First-principles data

- Mg₂ZnS₂Se (110) surface in Cmc2₁, 18.0 Å thick film: DFT-HSE06 computed minimum direct energy gap 3.892 eV
- BaCdOS, thin film exposing the (11-20) face, slab thickness of about 8 Å, surface indexed in the ordered cell: DFT-r2SCAN computed minimum direct energy gap 2.589 eV
- GaAlSb₂ (100) surface in Pmn2₁, 13.0 Å thick film: GW (G₀W₀@r2SCAN) computed minimum direct energy gap 1.976 eV
- tellurium dioxide in Fdd2: r2SCAN+rVV10 computed minimum direct energy gap 4.373 eV; vs lab value: TeO2 (alpha-TeO2 (paratellurite), P41212): smallest direct gap 3.79 eV (powder, diffuse reflectance spectroscopy)
- PbSnS₂ (010) surface in C2/m, 6.2 Å thick film: DFT-HSE06 computed minimum direct energy gap 0.947 eV
- Mg₂AgInSe₄ in Cm: HISS computed minimum direct energy gap 1.540 eV
- Hf₂N₂Se in Immm: r2SCAN+D3(BJ) computed minimum direct energy gap 2.350 eV
- ZnTiO3 in P-1, (100) surface, 9.9 Å film: DFT-PBEsol computed minimum direct energy gap 3.252 eV; vs lab value: bulk ZnTiO3 (R-3): band gap 3.06 eV
- VNICl3 in P-1, sheet, 1 layer: HISS computed minimum direct energy gap 3.196 eV
- LiRhS₂ (10-10) surface in P-3m1, 9.3 Å thick film: SCAN (remark: doubtful: the gap is so narrow that the bands may be crossed or inverted) computed minimum direct energy gap 0.118 eV
- GeS2 in Fdd2, (010) surface, 15.0 Å film: TPSS computed minimum direct energy gap 1.847 eV
- CdSbP in C2: DFT-HSE06 computed minimum direct energy gap 1.356 eV
- In₂SeS in P6₃mc, 2D sheet, 1L: HSE06+D3 computed minimum direct energy gap 2.584 eV, harmonic average of the effective mass of holes over crystal directions 3.603 m_e
- Mg2ZrO4 in C2/m, (010) surface, 6.6 Å film: DFT-HSE06 computed minimum direct energy gap 4.536 eV
- CdZn₄Se₃Te₂ in Imm2: N12-SX computed minimum direct energy gap 1.868 eV
- KBiTe₂ in R-3m: HISS computed minimum direct energy gap 2.075 eV
- WMoO₆ in Pm: DFT-HSE06 computed minimum direct energy gap 3.751 eV
- Mg₂CdZn₂Se₅ (100) surface in I-4m2, 6.2 Å thick film: DFT-PBEsol computed minimum direct energy gap 1.783 eV
- In2AlN3 in I-4m2, (100) surface, 5.1 Å film: DFT-HSE06 computed minimum direct energy gap 1.446 eV
- CsHg₂GaTe₄ (001) surface in I222, 4.7 Å thick film: HSEsol computed minimum direct energy gap 2.817 eV
- MgCu₂Se₂, thin film exposing the (11-20) face, slab thickness of about 8 Å, surface indexed in the ordered cell: DFT-r2SCAN computed minimum direct energy gap 1.165 eV
- CaGa₂SiN₄ (100) surface in I-42m, 4.9 Å thick film: DFT-HSE06 computed minimum direct energy gap 1.202 eV
- TaNbO₅ (010) surface in P2₁/m, 3.8 Å thick film: HSE06@PBE computed minimum direct energy gap 4.808 eV
- YInI6 in C2, sheet, 2 layers: HISS computed minimum direct energy gap 3.059 eV
- zircon-type lutetium orthovanadate: DFT-PBEsol computed minimum direct energy gap 2.915 eV; vs lab value: band gap 3.87 eV (luminescence excitation spectra)
- LaPTe (010) surface in Pnma, 8.0 Å thick film: DFT-HSE06 computed minimum direct energy gap 0.522 eV
- Fr₄RbBr₅ (010) surface in Immm, 3.6 Å thick film: DFT-r2SCAN computed minimum direct energy gap 4.631 eV
- dicalcium silicate (001) surface in C2/c, 14.9 Å thick film: DFT-r2SCAN computed minimum direct energy gap 4.690 eV
- Pb₇S₅Se₂ in P-1: DFT-HSE06 computed minimum direct energy gap 0.831 eV
- Sb₃AsS₆ in Pmc2₁, 2D sheet, 2L: HSE06+D3(BJ) computed minimum direct energy gap 1.620 eV
- Ca2AlNbO6 in P21/c, (010) surface, 10.8 Å film: DFT-HSE06 computed minimum direct energy gap 4.449 eV
- Cd₃ZnS₃Te (11-20) surface in R3m, 4.1 Å thick film: DFT-HSE06 computed minimum direct energy gap 1.709 eV